{"compound": "Ta3VO10", "space_group": "Pm, monoclinic", "system": "(001) in-plane biaxial strain of -0.8%", "method": "DFT-PBE", "cell volume per atom [Å^3/atom]": 13.6}
{"compound": "AlTaN2O", "space_group": "C2/m, monoclinic", "system": "(001) in-plane biaxial strain of +0.8%", "method": "SevenNet-l3i5 (machine-learned potential)", "strain energy [meV per atom]": 1.920, "average in-plane stress (tensile positive) [GPa]": 3.155}
{"compound": "NiHI", "space_group": "P63/mmc, hexagonal", "system": "+0.75% [0001] uniaxial strain", "method": "DFT-PBE", "remark": "doubtful", "near-Fermi-level density of states (DOS, window half-width ≈ 0.2 eV) [states/eV per atom]": 0.481}
{"compound": "GaAs", "method": "HSE06@PBE", "computed bandgap [eV]": 1.23, "experiment": "band gap = 1.42 eV (300 K, bulk)"}
{"compound": "LiNO3", "space_group": "R-3c, rhombohedral", "method": "DFT (LDA)", "remark": "doubtful: it includes the strain energy of another functional's geometry", "formation energy [eV/atom]": -1.32, "experiment": "formation enthalpy = -482.33 kJ/mol (298 K)"}
{"compound": "TmHo3Mn8", "space_group": "Cm", "method": "DFT-PBE", "formation energy [eV/atom]": 0.04}
{"compound": "BaAg2As2", "space_group": "I4/mmm, tetragonal", "system": "at a pressure of 20 GPa", "method": "DFT-PBEsol", "cell volume per atom [Å^3/atom]": 18.7}
{"compound": "ZnS", "space_group": "P63mc, hexagonal", "system": "(0001) in-plane biaxial strain of -0.8%", "method": "DFT-PBEsol", "strain energy [meV per atom]": 1.539, "average in-plane stress (tensile positive) [GPa]": -1.312}
{"compound": "In5As2Sb3", "space_group": "R3m, rhombohedral", "method": "DFT-PBE", "cell parameter a [angstrom]": 4.574, "unit-cell parameter c [angstrom]": 55.86, "density [g cm⁻³]": 5.361, "average nearest-neighbor distance [angstrom]": 2.766, "shortest Sb nearest-neighbour distance [angstrom]": 2.831, "largest Sb–ligand distance in the first coordination shell [angstrom]": 2.885}
{"compound": "Ag3AsSe3", "space_group": "R3c, rhombohedral", "method": "PBE+D3", "computed bandgap [eV]": 0.47}
{"compound": "gamma-MgH2", "space_group": "Pbcn", "system": "+1% biaxial strain in the (001) plane", "method": "SevenNet-l3i5 (machine-learned potential)", "strain energy [meV per atom]": 0.529, "average in-plane stress (tensile positive) [GPa]": 0.835}
{"compound": "Gd2Ni3Ga2", "space_group": "Pmma, orthorhombic", "method": "PBE+U", "max. atomic spin moment ms [μB]": 6.940}
{"compound": "cubic HgTe", "space_group": "F-43m, cubic", "method": "PET-OMat-S (machine-learned potential)", "cell volume per atom [Å^3/atom]": 37.1, "experiment": "volume = 33.85 Å³/atom (diffraction)"}
{"compound": "GeSi4", "space_group": "R3m, rhombohedral", "system": "-1% [0001] uniaxial strain", "method": "DFT-PBE", "cell parameter a [angstrom]": 3.909, "unit-cell parameter c [angstrom]": 47.28, "density [g cm⁻³]": 2.945, "average nearest-neighbor distance [angstrom]": 2.367, "shortest Ge nearest-neighbour distance [angstrom]": 2.399, "largest Ge–ligand distance in the first coordination shell [angstrom]": 2.410}
{"compound": "NdGeSi", "space_group": "Imma, orthorhombic", "system": "(001) in-plane biaxial strain of -1.5%", "method": "PET-OMat-S (machine-learned potential)", "remark": "doubtful: it relaxed to a cell whose proportions differ from the given one's by over 8%", "cell volume per atom [Å^3/atom]": 21.8}
{"compound": "KLaHfO4", "space_group": "P4/nmm, tetragonal", "method": "DFT-HSE06", "computed lowest direct band-gap energy E_dir [eV]": 5.124}
{"compound": "BaSrHf2Au4Bi4", "space_group": "R3m, rhombohedral", "method": "DFT-PBEsol", "density [g cm⁻³]": 10.86, "average nearest-neighbor distance [angstrom]": 2.893, "cell parameter a [angstrom]": 4.675, "unit-cell parameter c [angstrom]": 53.44, "mean radius of the first coordination shell around the gold site [angstrom]": 2.903}
{"compound": "Y2InVO7", "space_group": "Cm, monoclinic", "method": "PET-OMat-S+D3(BJ) (machine-learned potential)", "K0 [GPa]": 99}
{"compound": "AlInGa4As6", "space_group": "Cm, monoclinic", "system": "(001) in-plane biaxial strain of +1.2%", "method": "MACE-MPA-0 (machine-learned potential)", "frequency of the lowest Γ-point optical mode (negative values denote imaginary frequencies) [cm^-1]": 52.98}
{"compound": "Cs2KYCl6", "space_group": "Fm-3m", "method": "PET-OMat-S (machine-learned potential)", "cell volume per atom [Å^3/atom]": 36.4}
{"compound": "Ge4S3Se", "space_group": "R-3m", "method": "PET-MAD-S 1.6 (machine-learned potential)", "formation energy [eV/atom]": -0.16}
{"compound": "Sr5Hg4Al", "space_group": "P4/mmm, tetragonal", "method": "DFT-r2SCAN", "near-Fermi-level density of states (DOS, window half-width ≈ 0.2 eV) [states/eV per atom]": 0.591}
{"compound": "V4Pd2AlBi", "space_group": "Cm, monoclinic", "method": "DFT-PBEsol", "cell volume per atom [Å^3/atom]": 15.0}
{"compound": "SnCdSSe", "system": "two-dimensional crystal, in-plane εxx = εyy = -1.6%", "method": "DFT-HSE06", "computed lowest direct band-gap energy E_dir [eV]": 0.886}
{"compound": "TiSi6C7", "space_group": "R3m", "system": "-1.5% uniaxial strain along [0001]", "method": "rSCAN", "effective mass of electrons [m₀]": 0.91}
{"compound": "ZnGeN2", "space_group": "R-3m", "system": "+0.5% biaxial strain in the (10-10) plane", "method": "DFT-PBEsol", "frequency of the lowest Γ-point optical mode (negative values denote imaginary frequencies) [cm^-1]": 77.43}
{"compound": "GaAlSb2", "space_group": "C2/m, monoclinic", "system": "ε_biax = +2% in the (001) plane, all other strains zero", "method": "SCAN", "remark": "doubtful: the k-mesh, or the interpolation on it, may be too coarse", "near-Fermi-level density of states (DOS, window half-width ≈ 0.2 eV) [states/eV per atom]": 0.358, "mean Fermi velocity ⟨vF⟩ [10⁵ m/s]": 9.433}
{"compound": "rock-salt SrO", "system": "+1% [001] uniaxial strain", "method": "SCAN", "computed bandgap [eV]": 3.78, "experiment": "unstrained SrO (Fm-3m): band gap = 5.77 eV"}
{"compound": "Sr2BiTaO6", "space_group": "Pmm2, orthorhombic", "system": "at a pressure of 8 GPa", "method": "DFT-PBEsol", "computed lowest direct band-gap energy E_dir [eV]": 1.982}
{"compound": "K2PdF6", "space_group": "Fm-3m, cubic", "method": "DFT-PBEsol", "K0 [GPa]": 20}
{"compound": "bcc K", "method": "PET-OMAD-S (machine-learned potential)", "C11 [GPa]": 1.29, "C12 [GPa]": 6.16, "C44 [GPa]": 3.12, "experiment": "C11 = 3.7 GPa (300 K), C12 = 3.153 GPa (single crystal), C44 = 1.88 GPa (bcc, single crystal, 295 K, adiabatic)"}
{"compound": "Nb4Te3", "space_group": "R-3m, rhombohedral", "method": "DFT-PBE", "cell volume per atom [Å^3/atom]": 22.0}